Ti8CN3 (P2/m) (+1.5% uniaxial strain along [010]) was studied in r²SCAN, where its volume equals 13 A^3/atom.
cubic strontium zirconium oxide (Pm-3m) (at 4.5 GPa) was studied in rigid-ion Morse (force field), where its volume equals 14 A^3/atom. Measurements on SrZrO3 (Pnma) at ambient pressure find a volume of 13.79 Å³/atom (diffraction).
GaPt7 (Fm-3m) was studied in AM05, where its volume equals 15 A^3/atom.
Within RPBE, orthorhombic BaCd2S3 (Cmmm) (at 4 GPa) is found to have a volume of 27 A^3/atom.
Within GGA-PBEsol, orthorhombic VRuO4 (Cmmm) is found to have a volume of 10 A^3/atom.
Within PBE+D3, monoclinic Cu2CdSnO4 (C2/m) is found to have a volume of 15 A^3/atom.
monoclinic Sc5AlN6 (C2/m) was studied in PET-OMat-S (machine-learned potential), where its volume equals 11 A^3/atom.
monoclinic HfZrSn2S8 (C2/m) was studied in PET-OMAD-S (machine-learned potential), where its volume equals 23 A^3/atom.
monoclinic Pb8Se7Te (C2/m) (-2% biaxial strain in the (100) plane) was studied in GGA-PBEsol, where its volume equals 28 A^3/atom.
ZnCdSn4O6 (Cm) was studied in GGA-PBEsol, where its volume equals 17 A^3/atom.
rhombohedral Mn2Ag4GaSi (R-3m) was studied in GGA-PBE, where its volume equals 16 A^3/atom.
Within GGA-PBE, B2 IrAl (Pm-3m) (at 4 GPa) is found to have a volume of 13 A^3/atom.
Y2Zr2O7 (Fd-3m) (-0.8% biaxial strain in the (001) plane) was studied in PET-OMat-S+D3(BJ) (machine-learned potential), where its volume equals 13 A^3/atom.
Within PET-OMat-S (machine-learned potential), rhombohedral Sc3AlN4 (R-3m) (-0.5% uniaxial strain along [11-20]) is found to have a volume of 11 A^3/atom.
rhombohedral bismuth(III) telluride (R-3m) (+2% biaxial strain in the (0001) plane) was studied in PET-OMat-S+D3(BJ) (machine-learned potential), where its volume equals 34 A^3/atom. As measured, unstrained Bi2Te3 (R-3m) has a volume of 33.95 Å³/atom (diffraction).
monoclinic B6N5As (Cm) was studied in GGA-PBEsol, where its volume equals 7 A^3/atom.
Within GGA-PBE, InGaAlN3 (Cm) (-1.2% biaxial strain in the (010) plane) is found to have a volume of 13 A^3/atom.
monoclinic In3Al3P2As4 (Cm) was studied in PET-OMat-S (machine-learned potential), where its volume equals 25 A^3/atom.
trigonal Hf2ZrNb3N6 (P3m1) was studied in LDA, where its volume equals 11 A^3/atom.
Within LDA, monoclinic PtSSe (C2/m) is found to have a volume of 18 A^3/atom.
Within SCAN, LiPdGa2 (Fm-3m) (at 5 GPa) is found to have a volume of 13 A^3/atom. In experiments on LiPdGa2 (Fm-3m) at ambient pressure, the volume is 13.87 Å³/atom (diffraction).
Within PET-OMat-S (machine-learned potential), Ge4Sn (I-4m2) is found to have a volume of 26 A^3/atom.
Within MACE-MPA-0 (machine-learned potential), tetragonal Sr2NiTeO6 (I4/m) (-0.5% uniaxial strain along [001]) (remark: not the ground state) is found to have a volume of 13 A^3/atom. Experiment gives unstrained Sr2NiTeO6 (C2/m) a volume of 12.33 Å³/atom (diffraction).
Within PET-OMAD-S (machine-learned potential), ZrAgZnC2 (I-4m2) (-0.8% biaxial strain in the (001) plane) is found to have a volume of 18 A^3/atom.